Calculated properties

Q: What does GW (G0W0@PBE) give for cubic Li$_{2}$S (at a pressure of 15 GPa)?
A: The computed band gap is 4.7 eV.

Task: estimate the GW (G0W0@PBE) result for zinc-blende InP (F$\bar{4}$3m).
Answer: computed band gap 1.2 eV
Experimentally, it has a band gap of 1.35 eV (sphalerite, at Γ).

Task: estimate the GW (G0W0@PBE) result for calcium magnesium arsenide (CaMg$_{2}$As$_{2}$) (P$\bar{3}$m1) (at a pressure of 1 GPa).
Answer: computed band gap 2.0 eV

Q: What does GGA-PBE give for antiperovskite Sr$_{3}$SnO (Pm$\bar{3}$m)?
A: The computed band gap is 0.0 eV.

Q: What does HSE06@PBE give for cubic SrF$_{2}$ (Fm$\bar{3}$m)?
A: The computed band gap is 9.1 eV.

Q: What does PBEsol0 give for alpha-CsCl (Pm$\bar{3}$m)?
A: The computed band gap is 7.3 eV.
In the lab, it shows a band gap of 8.1 eV.

Q: What does GGA-PBEsol give for hexagonal La2O2S (P-3m1) (at 16 GPa)?
A: The computed band gap is 3.1 eV.

Q: What does DFT-LDA give for α-rhombohedral B (-2.4% isotropic strain within the (10$\bar{1}$0) plane)?
A: The computed band gap is 1.3 eV.
In the lab, unstrained B (β, R-3m) shows a band gap of 1.5 eV (300 K).

Task: estimate the AM05 result for tantalum niobium nitride (TaNbN$_{2}$) (P$\bar{6}$m2).
Answer: computed band gap 0.0 eV

Q: What does HSE06@PBE give for GaAl$_{2}$P$_{2}$As (I$\bar{4}$m2)?
A: The computed band gap is 2.2 eV.

Q: What does r2SCAN+rVV10 give for TlYTe2 (R-3m)?
A: The computed band gap is 0.6 eV.

Task: estimate the GW (G0W0@PBEsol) result for fluorite CdF$_{2}$ (fixed CaF$_{2}$ cell).
Answer: computed band gap 5.3 eV
Measurements on unstrained CdF2 (Fm-3m) find a band gap of 7.8 eV (an indirect gap, at an unstated temperature).

Q: What does GGA-PBEsol give for potassium zinc arsenide (KZnAs) (P$\bar{6}$m2)?
A: The computed band gap is 0.3 eV.

Q: What does HSE06@PBE give for CdSb$_{2}$O$_{6}$ (P$\bar{3}$1m) (fixed PbSb$_{2}$O$_{6}$ cell)?
A: The computed band gap is 2.9 eV.
When CdSb2O6 (P-31m) is measured, the optical gap is 3.48 eV (at an unstated temperature, from a diffuse-reflectance Tauc plot, on a powder).

Task: estimate the HSEsol result for zinc-blende BeS (F$\bar{4}$3m).
Answer: computed band gap 3.9 eV
When it is measured, the band gap is 5.5 eV.

Q: What does r2SCAN meta-GGA give for TiAl$_{3}$ intermetallic (Cmmm)?
A: The computed band gap is 0.0 eV.
Measurements on TiAl3 (phase not stated) find a band gap of 0 eV (metallic, no gap).

Q: What does DFT-LDA give for KCdAs (P4/nmm)?
A: The computed band gap is 0.2 eV.

Q: What does GGA-PBE give for rock-salt SrS (Fm$\bar{3}$m)?
A: The computed band gap is 2.5 eV.
Experimentally, it has a band gap of 4.1 eV.

Task: estimate the LDA+SOC result for NbIr3 (Pm-3m).
Answer: computed band gap 0.0 eV

Q: What does GGA-PBE give for ScInN2 (P-4m2) (-2% biaxial strain in the (001) plane)?
A: The computed band gap is 1.3 eV.

Q: What does HSE06 hybrid DFT give for magnesium zinc telluride (MgZnTe$_{2}$) (P$\bar{4}$m2)?
A: The computed band gap is 2.5 eV.

Q: What does GGA-PBE give for rock-salt HfN (at a pressure of 3 GPa)?
A: The computed band gap is 0.0 eV.
In experiments on HfN (Fm-3m) at ambient pressure, the band gap is 0 eV (a metal, no gap).

Q: What does GW (G0W0@PBE) give for rock-salt CaSe?
A: The computed band gap is 3.6 eV.
Experiment gives CaSe (Fm-3m) a band gap of 3.85 eV (NaCl type, single crystal, 2 K, indirect, X conduction band to Γ valence band).

Task: estimate the DFT-LDA result for Al2BP3 (P3m1) (-2.4% biaxial strain in the (0001) plane).
Answer: computed band gap 0.5 eV